First-principles data

Nb2WMn (P4/mmm)
functional: r2SCAN
volume: 16 Å³/atom

Ca3SnBr8 (R-3m)
functional: r²SCAN+rVV10
volume: 33 Å³/atom

AgPd3Se6 (P2_1/m)
functional: r2SCAN
volume: 22 Å³/atom

CaH4P2O8 (P-1)
functional: r2SCAN
volume: 11 Å³/atom
experiment: volume 10.05 Å³/atom (diffraction)

CaCr2O6 (C2/m)
functional: r²SCAN+U
volume: 14 Å³/atom

CaPa2S6 (P-31m)
functional: r²SCAN+rVV10
volume: 27 Å³/atom

C3H9ClN2O2 (P21)
functional: r²SCAN+rVV10
volume: 9 Å³/atom
experiment: volume 9.47 Å³/atom (293 K, diffraction)

Sc2Ir2Al (Immm)
functional: r2SCAN
volume: 18 Å³/atom

Pd2NiAl (Fmmm)
functional: r2SCAN
volume: 13 Å³/atom

Y2MgRh4Sn3 (P-4m2)
functional: r2SCAN
volume: 20 Å³/atom

LaRhSe3 (Pnma)
functional: r2SCAN
volume: 22 Å³/atom

Ti2CBi (R-3m)
functional: r2SCAN
volume: 16 Å³/atom

NaTl2YBr6 (P2_1/c)
functional: r²SCAN+rVV10
volume: 32 Å³/atom

Ba2CrF6 (Cmce)
functional: r²SCAN+U
volume: 16 Å³/atom

Na4NiCo3O8 (R-3m)
functional: r²SCAN+U
volume: 9 Å³/atom

CaZn10Al2 (Fmmm)
functional: r2SCAN
volume: 16 Å³/atom